First-principles data

tetragonal LaAgBiF (#129) / PET-MAD-S 1.6 (machine-learned potential) / volume per atom: 22.2 Å3/atom
Heusler MnFe2Si / LDA / volume per atom: 10.3 Å3/atom [observed: volume 10.92 Å³/atom (diffraction)]
sillimanite (Al2SiO5) / rigid-ion Morse (force field) / volume per atom: 10.0 Å3/atom [observed: volume 10.38 Å³/atom (298 K, diffraction)]
tetragonal Cr2TeO6 (#136), spin polarisation off / PBEsol / volume per atom: 10.4 Å3/atom [observed: Cr2TeO6 (P42/mnm): volume 10.35 Å³/atom (diffraction)]